Calculated properties

We ran hybrid DFT (HSE06) on ordered PbGe0.75Sn0.25 in Cmm2, #35 (+3% equibiaxial strain in (100)) and found that its theoretical band gap is 0.00 eV.

When A15 V3Sn is calculated with hybrid DFT (HSE06), the theoretical band gap is 0.00 eV. As measured, V3Sn (Pm-3n) has a band gap of 0 eV (a metal, no gap).

We ran rVV10 on CuFeBi in P4/nmm, #129 and found that its formation energy is 0.23 eV/atom.

We ran DFT (PBEsol) on Heusler FeCo2In in Fm-3m, #225 and found that its volume is 12.7 Å³/atom. Measurements on it find a volume of 11.67 Å³/atom (diffraction).

When Ga7AlTeSe7 in P3m1 (at 4 GPa) is calculated with MN12-SX, the theoretical smallest direct gap is 1.758 eV.

When Bi4As2Te3 in P-3m1, #164 is calculated with SevenNet-l3i5+D3(BJ) (machine-learned potential), the lowest optical phonon at the zone centre (negative if imaginary) is 17.42 cm⁻¹.

We ran hybrid DFT (HSE06) on Na3Mn2BiO6 in C2/m and found that its volume is 12.3 Å³/atom.

We ran DFT (PBEsol) on Fe6BP2 in P-62m, #189 (FM ordering) and found that its formation energy is -0.45 eV/atom.

We ran DFT (PBEsol) on UReB3 in P63/mmc, #194 (under uniaxial strain of +1.6% in the [11-20] direction) (remark: without LO-TO splitting) and found that its highest zone-center phonon is 948 cm-1.

When Sc2Se3 in Fddd, #70 (under uniaxial strain of +3% in the [001] direction) is calculated with DFT (r2SCAN), the lattice constant a is 7.660 Å, the lattice constant b is 10.85 Å, the lattice constant c is 23.80 Å, the density is 4.388 g/cm³, the mean distance to the nearest neighbour is 2.694 Å and the shortest distance from Se to its first shell of neighbours is 2.685 Å. When Sc2Se3 (Fddd) is measured, a = 7.668, b = 10.846 Å (diffraction cell quoted from ICSD 651804, on the paper's own axes). When unstrained Sc2Se3 (Sc2S3 type, orthorhombic, Fddd) is measured, the density is 4.55 g/cm³ (298 K).

When In2B2N3P in Imm2 is calculated with DFT (r2SCAN), the density is 5.277 g/cm³, the mean distance to the nearest neighbour is 1.730 Å, the lattice constant a is 3.205 Å, the lattice constant b is 9.412 Å, the lattice constant c is 6.765 Å and the mean distance from the P site to its 2 nearest neighbours is 1.908 Å.

We ran r2SCAN+SOC on Ba2FeTaO6 in P4/mmm, #123 (remark: not the ground state) and found that its density of states within about 0.2 eV of the Fermi level is 0.153 states/eV per atom, its largest spin moment on one atom is 3.978 μB and its largest orbital moment on one atom, in size is 0.035 μB.

We ran DFT (PBEsol) on B3NAs2 in P3m1, #156 and found that its formation energy is 0.13 eV/atom.

We ran DFT (r2SCAN) on Ni2CoGe in F-43m, #216 and found that its volume is 11.0 Å³/atom.

We ran WC on HfSnO4 in P4/nmm, #129 and found that its theoretical band gap is 1.10 eV.

When Ba2SBr2 in R-3m, #166 is calculated with r2SCAN+rVV10, the electron effective mass is 0.74 m_e.